Calculated properties

Task: estimate the r2SCAN+rVV10 result for Ge4STe3 (space group Pm).
Answer: volume 26.0 Å³/atom

Task: estimate the GGA-PBE result for Ni2RuGe (space group Fm-3m).
Answer: volume 12.5 Å³/atom

Q: What does PET-MAD-S 1.6 (machine-learned potential) give for ordered Zr0.5Ti1.5VN3 (space group Pmm2) ((001) in-plane biaxial strain of -1.6%)?
A: The volume is 9.5 Å³/atom.

Q: What does GGA-PBEsol give for TiMo (space group R-3m)?
A: The volume is 15.7 Å³/atom.

Q: What does PET-MAD-S 1.6 (machine-learned potential) give for ordered Ge0.5Si0.5O2 (space group C2) ((001) in-plane biaxial strain of +0.75%)?
A: The volume is 15.6 Å³/atom.

Task: estimate the CHGNet 0.3.0 (machine-learned potential) result for Sc3NSe3 (space group P-62m) (+1.5% uniaxial strain along [11-20]).
Answer: volume 20.3 Å³/atom

In the lab, unstrained In6Se7 (P21) shows a volume of 25.55 Å³/atom (diffraction).
Q: What does PET-OMAD-S (machine-learned potential) give for In6Se7 (space group P21/m) (+2% axial strain in the [100] direction)?
A: The volume is 25.5 Å³/atom.

Q: What does optB88-vdW give for ordered InTe0.375Se0.375S0.25 (space group P3m1) (+2.4% axial strain in the [1-100] direction)?
A: The volume is 33.2 Å³/atom.